Calculated properties

## KMnHS in Cc
HSE06 hybrid DFT results
calculated smallest direct gap: 3.74 eV

## ordered K$_{1.5}$Na$_{1.5}$As in Pn$\bar{3}$m
HSE06 hybrid DFT results
calculated smallest direct gap: 1.09 eV

## AgMnO$_4$ (silver permanganate) in I$\bar{4}$2m
HSE06 hybrid DFT results
calculated smallest direct gap: 1.03 eV

## RhO(OH) in Pca21
r2SCAN+D4 results
calculated smallest direct gap: 1.46 eV

## GaZn$_2$CuTe$_4$ in I$\bar{4}$2m
HSE06 hybrid DFT results
calculated smallest direct gap: 1.77 eV

## LaCN$_2$Cl in Pnma
HSE06 hybrid DFT results
calculated smallest direct gap: 5.03 eV

## Fe(SCN)$_2$ (iron(II) thiocyanate) in C2/m
HSE06 hybrid DFT results
calculated smallest direct gap: 3.00 eV

## BeSO$_4$ (beryllium sulfate) in Pc
PBE0 results
calculated smallest direct gap: 9.78 eV
calculated density: 2.44 g/cm3
observed: BeSO4 (I-4): density = 2.43 g/cm³ (printed as specific gravity)

## YAuO2 in P63/mmc
r2SCANh results
calculated smallest direct gap: 3.66 eV
calculated density: 8.04 g/cm3
energy above the convex hull of competing phases: 48 meV atom⁻¹

## Bi$_2$UO$_6$ (bismuth uranate) in P$\bar{3}$m1
HSE06 hybrid DFT results
calculated smallest direct gap: 3.08 eV

## As3POS5 in Cm
r2SCAN+D4 results
calculated smallest direct gap: 2.79 eV

## NiMnO$_5$As in C2/c
r2SCAN+U results
calculated smallest direct gap: 1.04 eV

## Y3GaO6 in Cmc21
HSE06 hybrid DFT results
calculated smallest direct gap: 5.57 eV
observed: band gap = 5.49 eV (powder, UV-visible absorption)

## CoCu$_2$Ba$_2$O$_2$S$_2$ in I4/mmm
HSE06 hybrid DFT results
calculated smallest direct gap: 2.36 eV

## TlCaBr$_3$ (thallium calcium bromide) in Pnma
r2SCAN meta-GGA results
calculated smallest direct gap: 4.45 eV

## HfY$_2$O$_5$ in Cmcm
HSE06 hybrid DFT results
calculated smallest direct gap: 5.96 eV
calculated density: 5.87 g/cm3

## CsYTe2 in R-3m
HSE06 hybrid DFT results
calculated smallest direct gap: 2.78 eV

## perovskite yttrium chromite
r2SCAN meta-GGA results
calculated smallest direct gap: 2.57 eV

## W$_2$CuTmO$_8$ in P$\bar{1}$
HSE06 hybrid DFT results
remark: 4f levels left out
calculated smallest direct gap: 2.66 eV

## V2O(PO4) in I41/amd
r2SCAN+U results
calculated smallest direct gap: 0.22 eV

## AgTl$_2$AsS$_4$ in C2/c
HSE06 hybrid DFT results
calculated smallest direct gap: 2.40 eV

## BiCaO$_2$Br in P2$_1$/m
HSE06 hybrid DFT results
calculated smallest direct gap: 4.87 eV

## MgP$_2$H$_4$ in P$\bar{4}$m2
r2SCAN meta-GGA results
calculated smallest direct gap: 3.44 eV

## CoLiCs$_2$F$_6$ in P$\bar{3}$m1
HSE06 hybrid DFT results
calculated smallest direct gap: 5.48 eV

## TcMnI$_2$Br$_4$ in C2
r2SCAN+U results
calculated smallest direct gap: 1.21 eV

## NaPrMn2O6 in Pmn21
HSE06 hybrid DFT results
remark: 4f levels left out
calculated smallest direct gap: 2.36 eV

## wurtzite lithium fluoride
HSE06 hybrid DFT results
calculated smallest direct gap: 10.02 eV
observed: LiF (Fm-3m): band gap = 13.6 eV (direct, at zone centre)

## Ge$_2$Sb$_2$Te$_2$Se$_3$ in P$\bar{3}$m1
r2SCAN+D4 results
calculated smallest direct gap: 0.25 eV
observed: Ge2Sb2Te2Se3 (alloy, R-3m): band gap = 0.7 eV (film, FTIR reflectance and ellipsometry)

## LiBC$_2$O$_6$ in C2
HSE06 hybrid DFT results
calculated smallest direct gap: 8.10 eV
calculated density: 2.09 g/cm3
energy above the convex hull of competing phases: 9 meV atom⁻¹

## BaHPO$_4$·H$_2$O in P1
HSE06 hybrid DFT results
calculated smallest direct gap: 7.29 eV

## Mo$_2$AgLuO$_8$ in I$\bar{4}$
r2SCANh results
calculated smallest direct gap: 3.18 eV
calculated density: 6.68 g/cm3
energy above the convex hull of competing phases: -14 meV atom⁻¹
observed: Mo2AgLuO8 (scheelite-type, I41/a): band gap = 3.08 eV

## MnPoBr$_6$ in R3
r2SCAN+U+rVV10 results
calculated smallest direct gap: 2.88 eV